Calculated properties

- PbTiP2O8 (C2/m): DFT (PBEsol) (remark: doubtful) mean electron effective mass 1.97 electron masses
- Ag6Pd (R-3): MACE-MPA-0 (machine-learned potential) bulk modulus 92 GPa
- Sn6CoLa (P4/mmm, no. 123), under 1.5 GPa pressure: OFR2 density of states within about 0.2 eV of the Fermi level 0.803 states/eV per atom
- Pt3Pd5V4 (C2, no. 5): SOGGA volume 13.8 Å³ per atom
- Zn4CdS2Se3 (Imm2, no. 44): TM (remark: doubtful: it includes the strain energy of another functional's geometry) formation energy -0.63 eV per atom
- CaCu3Te4 (P-43m, no. 215): r²SCAN+rVV10 density of states within about 0.2 eV of the Fermi level 0.768 states/eV per atom
- B2 CoFe (Pm-3m), +4.5% biaxial strain in the (110) plane: hybrid DFT (HSE06) density of states within about 0.2 eV of the Fermi level 0.152 states/eV per atom, spin polarisation near the Fermi level 54.33 %, largest spin moment on one atom 3.336 μB [measured: unstrained CoFe (CuZn type, Pm-3m): ordered moment = 3 μB (for Fe, ordered state)]
- Sn5Au6 (C2/c, no. 15), at the lattice parameters of Cu6Sn5: DFT (PBEsol) density of states within about 0.4 eV of the Fermi level 0.308 states/eV per atom
- Zn3BeTe4 (I-42m, no. 121): PET-OMAD-S+D3(BJ) (machine-learned potential) volume 25.4 Å³ per atom
- Ni7Ge2Si2 (P3m1, no. 156): DFT (r2SCAN) volume 11.7 Å³ per atom
- Na5RbAs2 (Immm, no. 71), under biaxial strain of +0.5% in the (010) plane: PBE0 theoretical band gap 0.89 eV
- Mo2ZrO8 (P-3m1, no. 164), under 4.5 GPa pressure: rev-vdW-DF2 mean electron effective mass 0.86 electron masses
- HgCl2 (Cmc2_1, no. 36): r²SCAN+D3(BJ) (remark: doubtful) volume 27.9 Å³ per atom [measured: HgCl2 (Pnma): volume = 27.37 Å³/atom (diffraction)]
- Nb4HfCN4 (R3m, no. 160): DFT (r2SCAN) density of states within about 0.2 eV of the Fermi level 0.382 states/eV per atom
- Ir3Ga (Fm-3m): BEEF-vdW net magnetic moment 0.32 μB per atom
- Ga4MgSr (P-6m2, no. 187): DFT (r2SCAN) bulk modulus 51 GPa